As2 Ca1 O6 Pd1 [R3] by PBEsol (remark: doubtful: the cell may not be fully relaxed) → mean distance from the As site to its 6 nearest neighbours 2.441 Å
Mo4Al3 [I4/mmm] by r2SCAN → phonon-limited resistivity at 300 K 66.1 μΩ cm
Lu1 Sc1 Se2 [R-3m] by PBEsol → density of states within about 0.2 eV of the Fermi level 0.546 states/eV per atom, mean Fermi velocity 6.308 10⁵ m/s, shear modulus (Hill average) 38.44 GPa, Young's modulus (Hill average) 101.1 GPa, elastic constant C11 142.9 GPa, elastic constant C12 50.75 GPa
ordered Cs<sub>0.2</sub>Rb<sub>0.4</sub>K<sub>0.4</sub>H [C2/m] by HSE06 → computed band gap 3.81 eV
Al2 Ge1 Mg1 O6 [R3] by r2SCAN+D3(BJ)-ATM → mean electronic relative permittivity 3.277, long-wavelength refractive index (mean over directions) 1.810, birefringence (extraordinary less ordinary index) -0.022
calcium ferrate(VI) [I-4], on the lattice of CaRuO4 by HSE06 (remark: without LO-TO splitting) → highest zone-center phonon frequency 866 cm-1
Mo3 S4 Se1 Te1 [Cm] by rVV10 (remark: without LO-TO splitting) → highest zone-center phonon frequency 414 cm-1
lithium indium sulfide [P-3m1] by PBEsol → bulk modulus 53 GPa
ordered Cd<sub>0.25</sub>Hg<sub>0.25</sub>Zn<sub>0.5</sub>Se [I-4] by PET-OMAD-S (machine-learned potential) (remark: without LO-TO splitting) → highest zone-center phonon frequency 217 cm-1
Hg1 Mg2 Se1 Te2 [Cm] by r2SCAN+rVV10 → computed smallest direct gap 1.526 eV
ordered Cs<sub>0.5</sub>K<sub>0.5</sub>BeBr<sub>3</sub> [Cm], +1.5% biaxial strain in the (100) plane, other dimensions held by HSE06 → computed band gap 5.55 eV
Hf2 S5 Sn1 Te1 [P1] by PET-MAD-S 1.6+D3(BJ) (machine-learned potential) → formation energy -1.31 eV/atom
Be1 Os1 Si1 [I4mm] by PBEsol → lowest optical phonon at the zone centre (negative if imaginary) 284.7 cm⁻¹, mean electronic relative permittivity 15.81, long-wavelength refractive index (mean over directions) 3.977
Cu2HgSnSTe2Se [Cm] by MS-PBEl → density of states within about 0.2 eV of the Fermi level 0.094 states/eV per atom
Al1 Cs1 S1 Se1 [Ama2], -0.5% uniaxial strain along [001] by MACE-MPA-0 (machine-learned potential) → volume 36.9 Å³/atom
GeSe2 [I4/mcm] by PBEsol → density of states within about 0.2 eV of the Fermi level 0.137 states/eV per atom
C1 N1 Nb2 Ru2 [Pm], on the lattice of Mo2Ru2CN by HSE06 → computed band gap 0.00 eV
YNiB2 [Amm2] by HSEsol → computed band gap 0.00 eV
ordered Mg<sub>0.5</sub>Cd<sub>0.5</sub>Se<sub>0.25</sub>Te<sub>0.75</sub> [Fmm2] by PBEsol → volume 32.0 Å³/atom
B1 Ga2 N1 Sb2 [Imm2] by PBEsol → lowest optical phonon at the zone centre (negative if imaginary) 46.09 cm⁻¹
Ba2 H7 Re1 [Cm] by r2SCAN → static dielectric constant 11.1
ZrMoN [P4/nmm] by TM (remark: doubtful: it includes the strain energy of another functional's geometry) → formation energy -1.23 eV/atom
Fe1 Mn1 Nb1 Sn1 [F-43m] by r2SCAN → hole mass (harmonic mean over directions) 0.578 m_e
cadmium germanium nitride [I-42d], +0.8% biaxial strain in the (001) plane by PBEsol → energy relative to the unstrained cell 0.803 meV/atom, mean in-plane stress, positive in tension 1.293 GPa
Al2 Ir3 Mn3 Ta3 Tl1 [Imm2] by HISS → volume 14.5 Å³/atom
Cd1 Ru2 Y3 [P4/mmm] by r2SCAN → resistivity times mean free path, ρλ (along c) 13.26 10⁻¹⁶ Ω m²
Au1 Ir4 Pd1 Zn6 [I4/mmm], +2% uniaxial strain along [001], other dimensions held by PET-MAD-S 1.6 (machine-learned potential) → lowest optical phonon at the zone centre (negative if imaginary) 50.97 cm⁻¹
Al1 As1 B5 P5 [Pm], +1% uniaxial strain along [010] by PBEsol → density of states within about 0.4 eV of the Fermi level 0.080 states/eV per atom, energy relative to the unstrained cell 0.767 meV/atom, uniaxial stress, positive in tension 2.009 GPa
Al4 Cu1 Ru3 [Pmmm] by OFR2 → volume 13.1 Å³/atom
zinc germanium nitride [R3m] by PBEsol0 → computed smallest direct gap 1.189 eV; vs measured: ZnGeN2 (Pna21): band gap = 3.2 eV (powder, diffuse reflectance at room temperature)
Pb2 S2 Se3 Zn3 [R3m] by HSE06 → computed smallest direct gap 1.485 eV, hole mass (harmonic mean over directions) 0.427 m_e
Ir1 Rh5 [P4/mmm] by PBEsol → resistivity times mean free path, ρλ (along c) 4.044 10⁻¹⁶ Ω m²